Computed values

ZrSi7C8 (P3m1, #156) | MACE-MPA-0 (machine-learned potential) | lowest q = 0 optical phonon frequency ν_opt (minus sign if imaginary): -52.81 cm⁻¹
Zr5AgSn3 (P63/mcm, #193) | SevenNet-l3i5 (machine-learned potential) | lowest q = 0 optical phonon frequency ν_opt (minus sign if imaginary): 24.92 cm⁻¹
Ta2NiS5 (Cmcm, #63) | PET-OMAD-S+D3(BJ) (machine-learned potential) | lowest q = 0 optical phonon frequency ν_opt (minus sign if imaginary): 42.59 cm⁻¹
CrPbO4 (Cmmm, #65) | MACE-MPA-0 (machine-learned potential) | lowest q = 0 optical phonon frequency ν_opt (minus sign if imaginary): 70.07 cm⁻¹
KNaSbNbO6 (F-43m, #216), +3% (110) biaxial strain | PBE | lowest q = 0 optical phonon frequency ν_opt (minus sign if imaginary): 37.26 cm⁻¹ | average high-frequency dielectric constant: 4.973 | mean long-wavelength refractive index: 2.230
ordered Hg0.25Zn0.75S (Pm, #6), +1% (010) biaxial strain | Stillinger-Weber (force field) | lowest q = 0 optical phonon frequency ν_opt (minus sign if imaginary): 70.20 cm⁻¹
zincblende Si0.5Ge0.5 (F-43m, #216), +1.5% (001) biaxial strain | LDA | lowest q = 0 optical phonon frequency ν_opt (minus sign if imaginary): 405.8 cm⁻¹
ordered Sn0.375Si0.625 (C2/c, #15) | PET-OMAD-S (machine-learned potential) | lowest q = 0 optical phonon frequency ν_opt (minus sign if imaginary): 57.42 cm⁻¹
CuSnO2, sheet, +1.5% in-plane biaxial strain | PET-OMAD-S (machine-learned potential) | lowest q = 0 optical phonon frequency ν_opt (minus sign if imaginary): 152.4 cm⁻¹
AlPO4 (I-4, #82), -2% (001) biaxial strain | PBEsol | lowest q = 0 optical phonon frequency ν_opt (minus sign if imaginary): 128.1 cm⁻¹ | average high-frequency dielectric constant: 2.207 | mean long-wavelength refractive index: 1.486 | optical anisotropy Δn (ne − no): 0.009 [experimental value: unstrained AlPO4 (P3221): electronic permittivity = 2.35 (along c, optical value quoted from Weber's handbook); unstrained AlPO4 (berlinite, P3121): refractive index = 1.524 (at 589 nm)]
trigonal Se | rVV10 | lowest q = 0 optical phonon frequency ν_opt (minus sign if imaginary): 114.4 cm⁻¹
SnSi5C6 (Pm, #6) | PET-MAD-S 1.6 (machine-learned potential) | lowest q = 0 optical phonon frequency ν_opt (minus sign if imaginary): 138.8 cm⁻¹